First-principles data

rhombohedral Y$_2$CI$_2$ in R$\bar{3}$m, No. 166 / HSE06+D3 / net magnetic moment μ: 0.00 μB per atom
monoclinic Y$_8$O$_{10}$(O$_2$)F$_2$ in Cm, No. 8 / r²SCAN / E$_f$: -3.75 eV/atom
Re3Ir4 in P63/m / r²SCAN / shear modulus: 225 GPa / elastic modulus (E): 568 GPa
rhombohedral thallium lanthanum sulfide TlLaS$_2$ in R$\bar{3}$m, No. 166, phosphorus substitutional on sulfur / the study of a defect in DD-RSH-CAM (with r²SCAN+rVV10's lattice and size correction) / donor ionisation energy E$_C$ − E$_D$ calculated with DD-RSH-CAM: 2.29 eV / DD-RSH-CAM acceptor ionisation energy of the defect, measured from the valence band edge: 0.55 eV / min(E$_T$ − E$_V$, E$_C$ − E$_T$) for the deepest defect level in DD-RSH-CAM: 0.55 eV
ThVN3 in Pnma, no spin / r²SCAN / mean atomic volume: 11.6 Å3/atom
tetragonal yttrium iron arsenide YFe$_5$As in P4/nmm, No. 129 / r²SCAN / incompressibility: 118 GPa
trigonal Sc$_3$Mg$_8$Al intermetallic in P$\bar{3}$m1, No. 164 / r²SCAN (remark: the magnetic order is undecided) / max. atomic moment: 0.32 μ_B / volume magnetization μ$_{0M}$: 0.07 T / unsigned degree of spin polarisation at E$_F$: 12 % / energy of the lowest non-ferromagnetic order relative to the ferromagnetic state: 2 meV per magnetic atom
orthorhombic NdMo$_2$Fe$_{10}$ intermetallic in Immm, No. 71 / r²SCAN / mean atomic volume: 13.9 Å3/atom
tetragonal LiBaMgAlSiN$_4$ in P4$_2$, No. 77, (100) surface plane / r²SCAN+rVV10 (remark: perhaps lowered by a distortion) / surface energy γ: 1.51 J/m²
monoclinic actinium rhodium silicide AcRhSi$_3$ in C2/m, No. 12 / r²SCAN / shear modulus: 50 GPa / elastic modulus (E): 132 GPa
cubic pyrochlore Cd$_2$Re$_2$O$_7$, (331) surface plane / r²SCAN+rVV10 / surface energy γ: 1.33 J/m²
cubic silver tantalum sulfide Ag$_3$TaS$_4$ in P$\bar{4}$3m, No. 215, hafnium substitutional on tantalum / r²SCAN, against HSE06's band edges / dopant acceptor level above the VBM: 0.21 eV / deepest defect level measured from the nearest band edge: 0.21 eV
tetragonal CuIn$_3$P$_2$Te$_2$ in P$\bar{4}$m2, No. 115 / r²SCAN+rVV10 / incompressibility: 61 GPa
ZrTa2Ga2C2 in P63/mmc, (0001) surface, slab: large / BEEF-vdW, on RPBE's structures / CO adsorption energy (BEEF-vdW): -0.61 eV
tetragonal strontium magnesium fluoride Sr$_2$MgF$_6$ in I4/mmm, No. 139 / r²SCAN+rVV10 / density: 4.44 g/cm³ / energy above the convex hull of competing phases: 56 meV per atom / cohesive energy of the solid: 5.31 eV/atom
CoNi3 in Cmmm / r²SCAN / net magnetic moment μ: 1.01 μB per atom; vs measured: Co0.25Ni0.75 (alloy, Fm-3m): saturation moment per atom = 0.89 μB
orthorhombic Hf$_4$Si$_5$Se in Cmcm, No. 63 / r²SCAN / density: 9.09 g/cm³ / energy above the convex hull of competing phases: 11 meV per atom / cohesive energy of the solid: 6.00 eV/atom / density of states at the Fermi energy: 0.25 per eV per atom
monoclinic NaAc$_2$SbO$_6$ in P2$_1$/c, No. 14, neutral oxygen vacancy, O-rich conditions / r²SCAN / defect formation energy: 4.61 eV
orthorhombic LaCu$_3$ intermetallic in Pmma, No. 51 / r²SCAN+rVV10 / mean atomic volume: 17.4 Å3/atom
cubic antiperovskite Mg$_3$SbN / HSE06 / theoretical lowest direct bandgap: 1.56 eV; vs measured: Mg3SbN (Pm-3m): smallest direct gap = 1.3 eV (film, 295 K, optical absorption onset)
Bi2HfO4S in P4/mmm / r²SCAN / mean atomic volume: 14.9 Å3/atom
YFe11Si in P4/nmm / r²SCAN / mean atomic volume: 13.3 Å3/atom
La4Ga2O9 in P21/c / r²SCAN / theoretical electronic band gap: 4.34 eV
cubic rubidium molybdenum oxide RbMoO$_3$ in Pm$\bar{3}$m, No. 221, (211) surface plane / r²SCAN (remark: on (211), next to Mo, O and Rb) / E$_{FS}$(H$_2$ dissociation, adjacent fragments, r²SCAN): 0.38 eV
monoclinic W$_3$SeS$_5$ in Cc, No. 9 / HSE06 with spin-orbit coupling / HSE06 direct–fundamental gap difference including SOC: 0.16 eV / HSE06 energy gap without minus with spin-orbit interaction: 0.07 eV
rhombohedral copper ruthenium oxide CuRuO$_2$ in R$\bar{3}$m, No. 166 / LDA / mean atomic volume: 10.4 Å3/atom
monoclinic Sn(SO$_4$)F$_2$ in P2$_1$/c, No. 14 / r²SCAN / E$_f$: -1.77 eV/atom
rhombohedral zirconium bismuth nitride Zr$_3$Bi$_2$N$_2$ in R$\bar{3}$m, No. 166, (0001) surface plane / r²SCAN / surface energy γ: 0.06 J/m²
monoclinic Hg$_2$Cd$_2$TeSe$_3$ in C2, No. 5 / r²SCAN+rVV10 / net magnetic moment μ: 0.00 μB per atom
hexagonal barium zinc carbide Ba$_9$Zn$_8$C$_{48}$ in P$\bar{6}$m2, No. 187 / r²SCAN+rVV10 / E$_f$: -0.10 eV/atom
rhombohedral cesium strontium telluride Cs$_2$Sr$_2$Te$_3$ in R$\bar{3}$m, No. 166 / vdW-DF-cx / E$_f$: -1.36 eV/atom
tetragonal LaPrHo$_2$Sb$_2$Se$_2$ in I4/mmm, No. 139 / PBEsol / mean atomic volume: 27.7 Å3/atom